Computed values

r²SCAN run on Pt4PdCu7 [P-3m1], Cd atom occupying a Cu lattice site (CdCu) (site 1 of 4), 14.3% Cd finished: lattice constant a = 2.735 Å, lattice constant c = 25.68 Å, mean distance from the doped site to its 12 nearest neighbours = 2.827 Å, change in volume per atom = 4.457 %
DD-RSH-CAM run on Sb4O5Cl2 [P21/c], S substituting for Cl, 1 in 8 finished: calculated widest gap near the Fermi level = 2.173 eV, calculated gap between filled and empty levels = 2.101 eV, net spin moment of the cell = 1 μB, largest spin moment on one atom = 0.346 μB [experiment: undoped Sb4O5Cl2 (P21/c): band gap = 3.4 eV (powder, UV-vis absorption edge)]
PBEsol+D3(BJ) run on Hg5Se2Te3(100) slab [I-4m2], 4.5 Å film (remark: doubtful: it includes the strain energy of another functional's geometry) finished: surface energy = 0.46 J/m²
r²SCAN run on Pd8InSn2 [Immm], neutral Pd monovacancy (VPd) (next to 1 In, 7 Pd and 3 Sn), 33-atom cell finished: mean outward shift of the defect site's first shell of neighbours = -0.046 Å, largest shift of a host atom = 0.107 Å
optPBE-vdW run on MnNi2Al3 [P4/mmm] finished: net magnetic moment = 0.32 μB per atom
PET-OMat-S (machine-learned potential) run on Co3Cu4 [Imm2] finished: bulk modulus = 165 GPa
HISS run on magnesium orthogermanate(001) slab [Fddd], 8.1 Å film (remark: doubtful: it includes the strain energy of another functional's geometry) finished: surface energy = 1.20 J/m²
HSE06 run on MgCdZn3Te5(010) slab [Cm], 6.6 Å film finished: mean distance to the nearest neighbour = 2.651 Å, distance between the film's outermost nuclei = 4.941 Å, shortest distance between two atoms = 2.593 Å